Calculated properties

Be2BiP3Si2 in C2, #5 | PET-OMAD-S (machine-learned potential) (remark: without LO-TO splitting) | highest zone-center phonon 589 cm-1
Ba2Lu2O5 in P4/mmm, #123 | MACE-MPA-0 (machine-learned potential) (remark: without LO-TO splitting) | highest zone-center phonon 691 cm-1
Rh2B3 in P63/mmc | DFT-PBEsol (remark: without LO-TO splitting) | highest zone-center phonon 647 cm-1
Ge4Ru7 in Imm2, #44 | MACE-MPA-0 (machine-learned potential) (remark: without LO-TO splitting) | highest zone-center phonon 267 cm-1
Cl in Cmce, #64 | DFT (LDA) (remark: doubtful: it relaxed to a cell whose proportions differ from the given one's by over 8%; without LO-TO splitting) | highest zone-center phonon 450 cm-1 [measured: highest zone-centre phonon 539 cm⁻¹ (Raman spectroscopy)]
Tl2WBr6 in Fm-3m | DFT-PBEsol (remark: without LO-TO splitting) | highest zone-center phonon 222 cm-1
Mn2O8Sr in P-3m1, #164 | PET-OMat-S+D3(BJ) (machine-learned potential) (remark: without LO-TO splitting) | highest zone-center phonon 989 cm-1
Cu5Al3 in P3m1 | EAM (force field) (remark: without LO-TO splitting) | highest zone-center phonon 285 cm-1
Cl5RbZn2 in C2, #5 | DFT-PBEsol (remark: without LO-TO splitting) | highest zone-center phonon 344 cm-1
ordered In0.25Ga0.75P0.5Sb0.5 in Cmm2, #35 | DFT-PBEsol (remark: without LO-TO splitting) | highest zone-center phonon 312 cm-1
GeNSr2Zn in P21/m, #11 | DFT-HSE06 (remark: without LO-TO splitting) | highest zone-center phonon 571 cm-1
C2CoPu in Amm2, #38 | DFT-PBEsol (remark: without LO-TO splitting) | highest zone-center phonon 1225 cm-1